Crystal; Symmetry; System; lab value; Method; Remark; Result
Sn2Ge2SSe3; Pm, No. 6; -; -; rVV10; -; CBM effective mass 0.36 m_0
Cu3S2Se; P-6m2; -4.5% biaxial strain in the (0001) plane; -; PBEsol; -; relative change in the (0001) interplanar spacing 2.570 %
ordered In0.6Ga0.4P; R3m, No. 160; -; -; LDA; -; calculated energy gap 0.5 eV
Ba2TiZrO6; P4mm; -; -; PBEsol; -; "lowest optical phonon frequency at Γ (imaginary shown as negative) 90.01 cm⁻¹; relative permittivity εr (electronic contribution, averaged over directions) 5.364; long-wavelength index of refraction (isotropic average) 2.316; birefringence n∥ − n⊥ relative to the optic axis -0.089"
ilmenite CdTiO3; R-3; -; -; r2SCAN; -; "lowest optical phonon frequency at Γ (imaginary shown as negative) 114.6 cm⁻¹; relative permittivity εr (electronic contribution, averaged over directions) 5.177; long-wavelength index of refraction (isotropic average) 2.275; birefringence n∥ − n⊥ relative to the optic axis -0.164"
Al3As2P; Cmc2_1, No. 36; -; -; HSE06@PBE; -; calculated minimum direct band gap 2.712 eV
LaAgO2; P-6m2, No. 187; -; -; PBEsol; -; average volume per atom 18 Å³ per atom
GeSb2S4; -; nanosheet; -; LDA; doubtful: the gap is so narrow that the bands may be crossed or inverted; calculated minimum direct band gap 0.421 eV
InAlN2; P3m1; -; -; LDA; -; bulk modulus K 172 GPa
InGaSb2; P3m1; -; -; PET-OMAD-S (machine-learned potential); -; bulk modulus K 44 GPa
BaPbRu2O6; Imm2, No. 44; -; -; MACE-MPA-0 (machine-learned potential); without LO-TO splitting; ω_max(Γ) 539 cm⁻¹
WTi3Si2Ge2; Pm; -1.2% biaxial strain in the (001) plane; -; r2SCAN; -; average volume per atom 15 Å³ per atom
Mn2FeCo; Pmmm, No. 47; ε_biax = +1.5% in the (001) plane; -; LDA; -; magnetic moment 1.6 μB/atom
BaBrI; F-43m, No. 216; at the lattice parameters of BaClI; unstrained BaBrI (Pnma): band gap = 5.58 eV (measured exciton peak); PBE; -; calculated minimum direct band gap 4.048 eV
Mg3ZnO4; P-43m; -1% biaxial strain in the (001) plane; -; PBE; without LO-TO splitting; ω_max(Γ) 527 cm⁻¹
MgZnGa4O8; F-43m; -; -; PBEsol; -; CBM effective mass 0.26 m_0
Ta5MoC6; P-3m1; -; -; PET-MAD-S 1.6 (machine-learned potential); without LO-TO splitting; ω_max(Γ) 630 cm⁻¹
Cd3SSeTe; Imm2, No. 44; at the lattice parameters of Hg3SSeTe; -; TPSS; -; CBM effective mass 0.08 m_0
ordered GaAs0.75Sb0.25; Amm2, No. 38; -; -; PET-MAD-S 1.6+D3(BJ) (machine-learned potential); -; ΔEf -0.4 eV/atom
NiAs-type SnCu; P63/mmc; at 9 GPa; -; PBEsol; -; "average DOS within approximately ±0.2 eV of the Fermi level 0.302 states/eV per atom; ⟨vF⟩ 11.74 10⁵ m/s; direction-averaged ωp 8.398 eV; Drude ħω_p (ab-plane component) 8.747 eV; c-axis unscreened plasma energy 7.652 eV; ρ × λ (directional average) 8.998 10⁻¹⁶ Ω m²"
Ge7C; Cm, No. 8; -; -; MACE-MPA-0 (machine-learned potential); -; Debye temperature (elastic) 303.2 K
SnTiSi2O8; I-4m2, No. 119; -; -; SevenNet-l3i5 (machine-learned potential); -; lowest optical phonon frequency at Γ (imaginary shown as negative) 149.0 cm⁻¹
CdI2-type tin(IV) selenide; -; +0.5% axial strain in the [1-100] direction; unstrained SnSe2 (P-3m1): volume = 25.64 Å³/atom (diffraction); PBE+D3(BJ); -; average volume per atom 26 Å³ per atom
CoNiCuAl; F-43m, No. 216; -; -; r2SCAN; not the ground state; "average DOS within approximately ±0.2 eV of the Fermi level 0.737 states/eV per atom; ⟨vF⟩ 4.490 10⁵ m/s; spin polarization near the Fermi level -54.28 %; largest atomic spin magnetic moment 1.643 μ_B"
low-temperature 2H-barium manganese trioxide; -; -; -; LDA+U; -; magnetic moment 0.6 μB/atom
Sr2CuO4; I4/mmm; +3% uniaxial strain along [001], other dimensions held; -; LDA; -; "ΔE vs. the undeformed cell 7.793 meV/atom; σ (uniaxial, tension positive) 6.513 GPa"
Si4GeC2Sn; Pm; Pm order with 57% unlike pairs; -; PBEsol; -; average volume per atom 16 Å³ per atom
In2Al2PSb3; P3m1, No. 156; -; -; PET-OMAD-S (machine-learned potential); -; bulk modulus K 51 GPa
niobium monophosphide; I4_1md, No. 109; ε_biax = -0.5% in the (001) plane; -; r2SCAN; -; "ΔE vs. the undeformed cell 1.032 meV/atom; half-trace of the in-plane stress tensor (compression negative) -1.997 GPa"
Pd3Ni3GeSi2; P-6, No. 174; -; -; PBE; -; "length of lattice vector a 6.227 angstrom; c-axis length 3.516 angstrom; calculated density 8.776 g/cm^3; average nearest-neighbor distance 2.398 angstrom"
TiW; Cmmm; -; -; PBE; without LO-TO splitting; ω_max(Γ) 229 cm⁻¹
K5Sr2Sb3; I4/mmm, No. 139; -; -; PBE+D3(BJ); doubtful: it includes the strain energy of another functional's geometry; ΔEf -0.6 eV/atom